DFT results

Formula; Symmetry; measured; Functional; Calculated band-gap energy [eV]
MgTiNb2; #164; -; DFT-r2SCAN; 0.00
(ClO2F)(ClOF3); #62; -; r²SCAN+rVV10; 3.76
tetragonal AgInS2; -; band gap 1.87 eV (chalcopyrite, 300 K); DFT-HSE06; 1.47
V2MoO8; P21/m; -; DFT-HSE06; 3.09
Sc2Se3; #12; Sc2Se3 (Fddd): band gap 2.13 eV; r²SCAN+rVV10; 0.84
Co2NiGa2; #139; -; r²SCAN+rVV10; 0.00
Ca3CoO4; #47; -; DFT-HSE06; 2.87
B8O3S6; #5; -; DFT-HSE06; 3.89
LiTi(HF2)F4; #15; -; HSEsol; 6.89
BiOF; Pbcm; BiOF (P4/nmm): optical gap 3.67 eV (from a Tauc plot for an indirect gap, at an unstated temperature, by diffuse reflectance, on a powder); DFT-HSE06; 4.41
MgCoAlGeO6; #148; -; DFT-r2SCAN; 1.98
NaTlTa2O6; #62; -; r²SCANh; 2.16
Sr3PtTe4; Pmma; -; DFT-r2SCAN; 1.07
CsAgMoS4; P4/n; -; DFT-HSE06; 1.99
FeCuSn; #216; -; DFT-r2SCAN; 0.00
TlFeTe2; #12; TlFeTe2 (phase not stated): band gap 0.42 eV (electrical conductivity vs temperature); DFT-HSE06; 0.86
In3Al5As8; P-4; -; HSE06 with spin-orbit coupling; 1.76
Ca5MgFe4(CO2)2(CO3)12; P-1; -; DFT-r2SCAN; 1.79
Zn4CoMnGe3Te9; Cm; -; DFT-HSE06; 1.74
Sr2ZnI6; #12; -; DFT-r2SCAN; 3.77
BaIn2O4; #194; BaIn2O4 (monoclinic, P21/c): band gap 2.8 eV (powder, diffuse reflectance); r²SCANh; 2.14
CoNiCu3; R3m; -; DFT-r2SCAN; 0.00
Cr2NiIr3; P-62m; -; DFT-r2SCAN; 0.00
FeInO3; #160; -; DFT-r2SCAN; 1.37